Calculated properties

Formula; Space group; Case; Functional; Aqueous decomposition free energy ΔG_pbx at 0.2 V and pH 0 [eV atom⁻¹]; Dissolved plus gaseous atom fraction on an O- and H-free basis (pH = 0, E = 0.2 V) [%]; Volume ratio of oxygen-containing solid products to the parent phase at pH 0 and 0.2 V
Re2B3; P6_3/mmc, hexagonal; pH: 0; a Pourbaix diagram (r2SCAN, with tabulated energies of ions and oxides); 1.77; 60; 0.0